Computed values

r²SCAN predicts that Li$_7$Cu$_2$Cl$_{11}$ in P-1 has a calculated minimum direct band gap of 1.28 eV. r²SCAN gives ScTi$_4$C$_4$N in I4/mmm a V/N of 10.4 Å³/atom. r2SCAN+rVV10 gives KF2 in R-3m a total magnetic moment per atom of 0.33 Bohr magnetons per atom. r2SCAN+U gives CrVO$_5$ in P4/nmm a formation energy of -1.96 eV atom⁻¹. r2SCAN linear response gives RbMnP in P4/nmm (transition: Néel) a θ$_{CW}$ (linear response) of -2278 K and a magnon bandwidth from linear-response theory of 136 meV. r2SCAN+rVV10 predicts that K$_2$NiPt$_2$S$_4$ in Fmmm has a V/N of 22.4 Å³/atom. r²SCAN predicts that ScCo3C in Cmcm has a formation energy of -0.11 eV atom⁻¹. r2SCAN+rVV10 predicts that CsGa$_{27}$Ge$_{25}$Te$_{26}$ in R3 has a formation energy of -0.25 eV atom⁻¹. r²SCAN gives MgTi$_2$H$_6$ in Immm a formation energy of -0.42 eV atom⁻¹. r²SCAN predicts that LiBaMg in Cmcm has a formation energy of -0.04 eV atom⁻¹. r²SCAN gives LuHfTaO6 in Pc a V/N of 11.7 Å³/atom. GGA-PBE predicts that Rb$_2$WO$_4$ in Fddd has a total magnetic moment per atom of 0.00 Bohr magnetons per atom. r²SCAN predicts that Lu$_2$Pt$_3$Si in P-1 has a V/N of 18.4 Å³/atom. r2SCAN+rVV10 predicts that GdBrCl in R3m has a calculated minimum direct band gap of 1.38 eV. r²SCAN predicts that Li2CrTiO4 in Imma has a total magnetic moment per atom of 0.25 Bohr magnetons per atom. As measured, MgAl2O4 (Fd-3m) has a cohesive energy of 6.101 eV per atom. diffusion Monte Carlo on cohesion (with LDA's fixed nodes) gives MgAl2O4 spinel in Fd-3m a DMC atomization energy per atom of 6.08 eV atom⁻¹. PET-MAD, by heating in classical dynamics predicts that LiSi$_2$BO$_6$ in C2 (temperature: 1200) has a transition temperature T$_{tr}$ for the first symmetry change of the mean structure (uMLIP molecular dynamics) of 112 K. r²SCAN gives Li3TaS4 in P2/c a formation energy of -1.39 eV atom⁻¹. r²SCAN predicts that LuCoC2 in Amm2 has a formation energy of -0.37 eV atom⁻¹. When GaTaO4 (P2/c) is measured, the band gap is 4.61 eV (powder, diffuse reflectance). HSE predicts that GaTaO$_4$ in Pnc2 has a calculated bandgap of 5.11 eV. HSE predicts that LiTaN$_2$ in Pnma has a calculated minimum direct band gap of 1.50 eV. r2SCAN+rVV10 gives LiTiCl$_4$ in Fmmm a largest atomic magnetic moment of 0.76 Bohr magnetons and a magnetisation μ$_{0M}$ of 0.00 T. GGA-PBE gives ordered W$_{0.5}$Mo$_{0.5}$B in I4$_1$md a total magnetic moment per atom of 0.00 Bohr magnetons per atom. r²SCAN predicts that Sc$_2$Al$_3$Si in Pmma has a ρ of 3.04 g cm⁻³, an atomization energy per atom of 4.30 eV atom⁻¹ and a D(E$_F$) of 0.512 per eV per atom.